Simulation summary

Cu2ZnIn (Pnma, orthorhombic) by DFT-r2SCAN => V/N 15 Å³ per atom
ZrTiO4 (Pc, monoclinic) by DFT-HSE06 => theoretical smallest direct gap 4.83 eV; vs measured: ZrTiO4 (alloy, Pbcn): band gap = 3.65 eV (diffuse reflectance at room temperature)
LiRaI3 (Cmcm, orthorhombic) by r2SCAN+rVV10 => mass density 5.46 g/cc, decomposition energy (negative if stable) 10 meV per atom, atomization energy per atom 3.31 eV/atom
PdPt2CdGa2 (Cmmm) by DFT-r2SCAN => E_f -0.6 eV/atom
PbP2O6 (C2, monoclinic) by DFT-r2SCAN => V/N 16 Å³ per atom; vs measured: PbP2O6 (P21/c): volume = 13.91 Å³/atom (diffraction)
Br3Cl (Pmmn, orthorhombic) by r2SCAN+rVV10 => magnetization M 0.0 Bohr magnetons per atom
Rb2AgBr3 (Pnma, orthorhombic) by r2SCAN+rVV10, averaged at 300 K => ⟨mh*⟩ 8.32 m_0
C3N4 (I-42m, tetragonal) by DFT-r2SCAN => magnetization M 0.0 Bohr magnetons per atom
NaCaHg (Pnma, orthorhombic) by DFT-PBEsol => E_f -0.3 eV/atom
TlNi2S3 (R-3m) by r2SCAN+rVV10 => mass density 6.13 g/cc, decomposition energy (negative if stable) -5 meV per atom, atomization energy per atom 4.06 eV/atom
CuBe3 (I4/mmm) by linear response in PBEsol => λep 0.37
orthorhombic TlI by rev-vdW-DF2 => V/N 39 Å³ per atom; vs measured: volume = 38.86 Å³/atom (diffraction)